Calculated properties

Sc2PBr (space group P4/mmm) (at 4 GPa) was studied in PBEsol, where its mean atomic volume equals 17.3 A^3/atom.

B2 IrAl (space group Pm-3m) was studied in r2SCAN, where its mean atomic volume equals 13.4 A^3/atom.

ordered InP0.25As0.25Sb0.5 (space group C2) was studied in LDA, where its mean atomic volume equals 29.7 A^3/atom.

Within rigid-ion Morse (force field), delafossite ScCuO2 (space group R-3m) is found to have a mean atomic volume of 12.7 A^3/atom. Experiment gives it a volume of 12.75 Å³/atom (diffraction).

Within WC, alpha′-Ag3In (space group Pm-3m) is found to have a mean atomic volume of 17.9 A^3/atom. Measurements on it find a volume of 17.79 Å³/atom (diffraction).

Hf2Ge (space group I4/mcm) (-1.5% biaxial strain in the (100) plane) was studied in r2SCAN, where its mean atomic volume equals 18.7 A^3/atom.

the hafnium niobium nitride Hf2Nb3N5 (space group R-3m) (at 20 GPa) was studied in r2SCAN, where its mean atomic volume equals 10.5 A^3/atom.

Within vdW-DF2, 3R-MoSSe (space group R3m) (+3% uniaxial strain along [11-20]) is found to have a mean atomic volume of 22.2 A^3/atom.